Simulation summary

Within optB88-vdW, CrFeAs<sub>2</sub> (P-3m1, no. 164) is found to have a magnetic moment of 0.61 μB per atom.
TaTi<sub>2</sub>C<sub>2</sub>Si (P3m1, no. 156) was studied in DFT (LDA), where its computed band gap E<sub>g</sub> equals 0.00 eV.
Within DFT-PBE, CuGe<sub>3</sub>Te<sub>4</sub> (Cmmm, no. 65) (uniaxially strained by +1.6% along [001]) is found to have an average volume per atom of 25.3 A^3/atom.
Within DFT-r2SCAN, cubic antiperovskite Ca<sub>3</sub>NP (remark: without LO-TO splitting) is found to have a highest-frequency Γ mode without LO–TO splitting of 395 cm^-1.
Within PBE+D3(BJ), ZnSiO<sub>3</sub> (zinc metasilicate) (Cm, no. 8) (remark: doubtful: it includes the strain energy of another functional's geometry) is found to have a formation energy of -1.96 eV/atom. Experimentally, ZnSiO3 (phase not stated) has a formation enthalpy of -1260 kJ/mol (298 K).
Within PET-OMat-S (machine-learned potential), MgNi<sub>2</sub>O<sub>3</sub> (P-3m1, no. 164) is found to have an elastic stiffness coefficient c<sub>44</sub> of 103.1 GPa, a ν (Hill average) of 0.256, a polycrystalline longitudinal sound velocity of 7.448 km/s, a polycrystalline transverse sound velocity of 4.265 km/s and an elastic-constant Debye temperature T<sub>D</sub> of 666.8 K.
MoSTe (R3m, no. 160) was studied in rVV10, where its average volume per atom equals 22.0 A^3/atom.
Within DFT-PBE, t-zirconium oxide (ε<sub>biax</sub> = -3% in the (110) plane) (remark: without LO-TO splitting) is found to have a highest-frequency Γ mode without LO–TO splitting of 663 cm^-1. In experiments on unstrained ZrO2 (tetragonal, P42/nmc), the highest zone-centre phonon is 648 cm⁻¹ (powder, Raman spectroscopy).
Within DFT-PBEsol, Ba<sub>2</sub>Mn<sub>3</sub>As<sub>2</sub>O<sub>2</sub> (I-4m2, no. 119) (uniaxially strained by -1% along [110]) is found to have a magnetic moment of 0.46 μB per atom.
Sr2RuSnO6 (Fm-3m) was studied in PW91, where its magnetic moment equals 0.20 μB per atom.
Within GW (G0W0 from LDA), CsBr (cesium bromide) (P6<sub>3</sub>/mmc, no. 194) is found to have a computed minimum direct energy gap of 6.606 eV. As measured, CsBr (Pm-3m) has a band gap of 7.3 eV.
Within DFT-PBE, SnCO<sub>4</sub> (C2, no. 5) is found to have a formation energy of -1.17 eV/atom.
Pb<sub>2</sub>ZrTiO<sub>6</sub> (PZT 50/50) (P4mm, no. 99) (uniaxially strained by +1.6% along [100]) was studied in DFT-HSE06, where its computed band gap E<sub>g</sub> equals 3.57 eV.
SnO (stannous oxide) (Pmn2<sub>1</sub>, no. 31) was studied in WC (remark: doubtful: it includes the strain energy of another functional's geometry), where its energy difference ΔE with respect to the P4/nmm phase equals 92.32 meV/atom.
ScAuNAs (R3m, no. 160) (at 3 GPa) was studied in MACE-MPA-0 (machine-learned potential), where its average volume per atom equals 18.9 A^3/atom.
alpha-germanium monoselenide (Pnma, no. 62) (uniaxially strained by +1.5% along [001]) was studied in rev-vdW-DF2, where its average volume per atom equals 23.8 A^3/atom. In experiments on unstrained GeSe (Pnma), the volume is 22.91 Å³/atom (diffraction).